DFT results

At the HSE06 level, MgTi2W [P4/mmm, tetragonal] shows a lowest optical phonon at the zone centre (negative if imaginary) of 149.6 cm⁻¹.
According to SevenNet-l3i5 (machine-learned potential), FeIr7 [Fm-3m, cubic] (pressurized to 20 GPa) (remark: not the ground state) has a volume of 13.5 Å³/atom.
According to PBEsol, SnGe8C [R3m, rhombohedral] has a volume of 21.7 Å³/atom.
At the PBEsol level, CaInAuAl [Cmc21] shows a bulk modulus of 72 GPa.
According to M06-SX, Ta3Mo [P2/m, monoclinic] has a density of states within about 0.2 eV of the Fermi level of 0.683 states/eV per atom and a mean Fermi velocity of 6.315 10⁵ m/s.
At the PBEsol level, Mg5Se2Te3 [I-4m2] shows a calculated smallest direct gap of 2.116 eV.
According to r2SCAN, Mg2SeTe [I-42d] has a mean electronic relative permittivity of 4.666, a long-wavelength refractive index (mean over directions) of 2.160 and a birefringence (extraordinary less ordinary index) of 0.003.
According to LAK, Sr2NiGe [R3m, rhombohedral] (remark: doubtful: it includes the strain energy of another functional's geometry) has a formation energy of -0.33 eV/atom.
According to PBEsol, CdMnSe2 [Pmm2, orthorhombic] (remark: not the ground state) has a volume of 26.2 Å³/atom.
At the HSE06 level, Li2BaMg2Ga2 [R-3m, rhombohedral] shows a density of states within about 0.2 eV of the Fermi level of 0.480 states/eV per atom, a shear modulus (Hill average) of 18.99 GPa, a Young's modulus (Hill average) of 47.13 GPa, an elastic constant C11 of 59.37 GPa, an elastic constant C12 of 16.89 GPa and an elastic constant C13 of 13.86 GPa.
At the LDA level, Li3SiF7 [Cm, monoclinic] shows an electron effective mass of 0.75 m_e.
At the PBEsol level, BaGa4 [I4/mmm, tetragonal] shows a volume of 21.7 Å³/atom. Experimentally, BaGa4 (I4/mmm) has a volume of 22.48 Å³/atom (diffraction).
According to HSE06, Cd2Zn3S2Te3 [R3m] (+0.8% biaxial strain in the (0001) plane) has a strain normal to the (0001) plane of -0.523 %.
According to HSE06, CoAl2 [Fm-3m, cubic] has a bulk modulus of 128 GPa.
At the r2SCAN level, Sn3Si2 [Imm2] shows a density of states within about 0.2 eV of the Fermi level of 0.038 states/eV per atom.
At the HSE06 level, CoPd3 [I4/mmm, tetragonal] shows a lowest optical phonon at the zone centre (negative if imaginary) of 102.6 cm⁻¹.
At the PET-OMat-S (machine-learned potential) level, Co4Mn3Fe [Im-3m, cubic] shows a volume of 11.6 Å³/atom.
According to PBEsol, ordered Hf0.5Ti1.5CAs [P3m1, trigonal] has a formation energy of -0.98 eV/atom.
At the HSE06 level, distrontium cuprate [Immm, orthorhombic] (-2% isotropic strain within the (010) plane) (remark: without LO-TO splitting) shows a highest zone-center phonon of 527 cm-1.
According to WC, tetra-auricupride (AuCu) (uniaxially strained by -1.6% along [001]) (remark: doubtful) has a mean Fermi velocity of 9.328 10⁵ m/s.
According to vdW-DF3-opt2, AgCu2InSe4 [I-42m, tetragonal] (same cell size and shape as AgCd2InSe4) has a density of states within about 0.2 eV of the Fermi level of 0.889 states/eV per atom.
At the LDA level, MgPb2Se3 [P-3m1, trigonal] (-1.2% isotropic strain within the (0001) plane) shows a volume of 24.6 Å³/atom.
At the r2SCAN level, AuAlS2 [P42/m, tetragonal] shows a formation energy of -0.80 eV/atom.
At the PBEsol level, RhPdCuAl [F-43m, cubic] shows a lowest optical phonon at the zone centre (negative if imaginary) of 177.5 cm⁻¹.